AgAuO2 in P21/c, no. 14 | HSE06 hybrid DFT | calculated band gap 1.87 eV
marcasite-type ruthenium diantimonide | r²SCANh | calculated band gap 0.56 eV [expt.: band gap 0.29 eV (marcasite, single crystal, electrical resistivity)]
LaPO in P21/m | r2SCAN meta-GGA | calculated band gap 0.00 eV
NiSi3Sm in I4mm, no. 107 | r2SCAN meta-GGA (remark: 4f levels left out) | calculated band gap 0.00 eV